DFT results

DFT (r2SCAN) predicts that NaLiSrSiO4 (space group I-4) (-3% biaxial strain in the (001) plane) has a calculated smallest direct gap of 5.779 eV.

rVV10+SOC predicts that monoclinic Hf2ZrS2Se4 (space group C2) has a calculated smallest direct gap of 1.131 eV.

DFT (LDA) predicts that rock-salt NaBr (space group Fm-3m) (-1% uniaxial strain along [110]) has a calculated smallest direct gap of 4.041 eV. Experimentally, unstrained NaBr (Fm-3m) has a band gap of 7.1 eV.

hybrid DFT (HSE06) gives cubic TiSr2GeO6 (space group Fm-3m) a calculated smallest direct gap of 4.457 eV and a hole mass (harmonic mean over directions) of 1.034 m_e.